Simulation summary

## CdZnTe2 (I-42d)
DFT-HSE06 results
calculated bandgap energy: 1.78 eV

## monoclinic MoZnBaF7 (P2_1/c, No. 14)
DFT-HSE06 results
calculated bandgap energy: 4.49 eV

## ZnGaPS (R3m)
DD-r2SCANH with spin-orbit coupling results
calculated bandgap energy: 3.01 eV

## hexagonal SrGaBO3F2 (P-62c, No. 190)
an optimally tuned hybrid with spin-orbit coupling results
calculated bandgap energy: 8.97 eV

## skippenite (Bi2TeSe2) (R-3m)
HSE06+D3 results
calculated bandgap energy: 1.04 eV
lab value: Bi2TeSe2 (alloy, R-3m): band gap = 0.25 eV (ARPES at 10-80 K)

## rhombohedral Bi2Pb2Ba (R-3m, No. 166)
r2SCAN+rVV10 results
remark: without spin-orbit coupling
calculated bandgap energy: 0.00 eV

## weberite-type calcium pyroantimonate
r2SCAN+U results
calculated bandgap energy: 2.73 eV
lab value: optical gap = 4.5 eV (from a Tauc plot, at an unstated temperature, by diffuse reflectance, on a powder)

## kesterite Cu2ZnGeS4 (I-4)
DFT-HSE06 results
calculated bandgap energy: 1.91 eV
lab value: band gap = 2.25 eV (single crystal, spectroscopic ellipsometry at room temperature)